Compound & Symmetry & experiment & Functional & Cell volume per atom [Å³/atom] \\
\hline
C15 LaMg2 & Fd-3m, #227 & volume = 28.49 Å³/atom (295 K, diffraction) & GGA-PBEsol & 27 \\